First-principles data

compound & symmetry & system & lab value & theory & remark & result \\
\hline
AuBi & Fddd & (001) surface plane, 11.6 Å thick & - & HISS & doubtful: it includes the strain energy of another functional's geometry & surface energy 0.32 J/m² \\
dicopper tin trisulfide (Cu$_2$SnS$_3$) & Cm & - & Cu2SnS3 (Cc): volume 20.06 Å³/atom (293 K, diffraction) & PBEsol & doubtful: it relaxed to a cell whose proportions differ from the given one's by over 8% & volume 19.6 Å³ per atom \\
In$_3$Ga$_5$Sb$_8$ & P$\bar{4}$m2 & Cd-on-In substitution (site 2 of 2), 1 of 6 replaced & - & HSE06 & doubtful: it includes the strain energy of another functional's geometry & substitution energy 0.72 eV \\
LiCa2NTe & P4/mmm & neutral Cu interstitial, 30-atom cell & - & r²SCAN & - & largest shift of a host atom 1.127 Å \\
SrBi$_2$O$_4$ & C2/m & - & - & DD-r2SCANH & - & calculated widest gap near the Fermi level 4.561 eV; calculated gap between filled and empty levels 4.561 eV \\
MgZrPdZn & F$\bar{4}$3m & (110) surface plane, 4.6 Å thick & - & HSE06 & - & density of states within about 0.2 eV of the Fermi level 0.344 states/eV per atom \\
MnPtPdNi5 & P4/mmm & - & - & MACE-MPA-0 (machine-learned potential) & - & volume 12.4 Å³ per atom \\
zircon-type LuVO4 & I41/amd & Br substituting for O, 1 in 24 & undoped LuVO4 (I41/amd): band gap 3.76 eV (optical absorption) & RS-DDH & - & calculated widest gap near the Fermi level 3.447 eV; calculated gap between filled and empty levels 3.447 eV; net spin moment of the cell 1 μB; largest spin moment on one atom 0.751 μB \\
ScIn$_2$Ga$_3$N$_6$ & Cm & - & - & r²SCAN & - & lattice constant a 12.30 Å; lattice constant b 3.352 Å; lattice constant c 7.993 Å \\
CaH4SeO6 & C2/c & neutral O vacancy (next to 2 H), 24-atom cell, from the pure elements & - & PBEsol & - & formation energy 3.65 eV \\
Sc$_3$RuGa$_2$Al$_3$ & P$\bar{6}$2m & (10$\bar{1}$0) surface plane, 5.7 Å thick & - & r²SCAN & - & mean distance to the nearest neighbour 2.592 Å; distance between the film's outermost nuclei 4.466 Å; shortest distance between two atoms 2.519 Å \\
MgZrPdAg & F$\bar{4}$3m & neutral Ag on the Zr site, pure-element reservoirs, 32-atom supercell & - & PBEsol & - & formation energy 0.85 eV \\
Hf$_6$ZrC$_3$N$_4$ & C2/m & neutral C vacancy (site 1 of 2), pure-element reservoirs, 42-atom supercell & - & PBEsol & - & formation energy 1.61 eV \\
RhCo$_2$Al$_3$ & P4/mmm & neutral Co on the Rh site, 24 atoms per supercell & - & PBEsol & - & density of states within about 0.4 eV of the Fermi level 0.459 states/eV per atom; net spin moment of the cell 0.002 μB; largest spin moment on one atom 0.000 μB; spin polarisation near the Fermi level 1.58 % \\
B2 YZn & Pm$\bar{3}$m & Li-on-Zn substitution, 1 of 16 replaced & - & r²SCAN & - & substitution energy 0.82 eV \\
Ti2Ag & I4/mmm & (101) surface, 8.4 Å film & - & HISS & - & work function 3.36 eV \\
Zr$_3$MoSi$_2$ & Pmc2$_1$ & neutral Zr vacancy (site 3 of 3), pure-element reservoirs, 24-atom supercell & - & r²SCAN & - & formation energy 3.44 eV \\
Ag$_5$In$_4$ & P$\bar{1}$ & - & - & PET-OMAD-S (machine-learned potential) & doubtful & lowest optical phonon at the zone centre (negative if imaginary) 45.58 cm⁻¹ \\
SnGe4Si & Cm & - & - & r2SCANh & - & calculated widest gap near the Fermi level 0.767 eV; calculated gap between filled and empty levels 0.767 eV \\
Bi4Si3O12 & I-43d & Mg substituting for Si, 1 in 6 & - & r²SCAN & - & lattice constant a 10.35 Å; mean distance from the doped site to its 4 nearest neighbours 1.926 Å; change in volume per atom 1.172 % \\
Sr$_2$CuOsO$_6$ & I4/m & - & - & LDA & - & magnetic moment 0.00 μB per atom \\
Ti$_6$FeIn$_2$ & P$\bar{6}$2m & Hf-on-Ti substitution (13-fold site), 1 of 18 replaced & - & PBEsol & - & density of states within about 0.4 eV of the Fermi level 1.191 states/eV per atom \\
AuAg$_8$ & I4/mmm & (100) surface plane, 4.3 Å thick & - & PET-OMAD-S (machine-learned potential) & - & surface energy 1.25 J/m² \\
Ta$_2$V$_3$Sn & P6$_3$/mmc & - & - & r2SCAN+D3(BJ)-ATM & - & density of states within about 0.4 eV of the Fermi level 1.077 states/eV per atom \\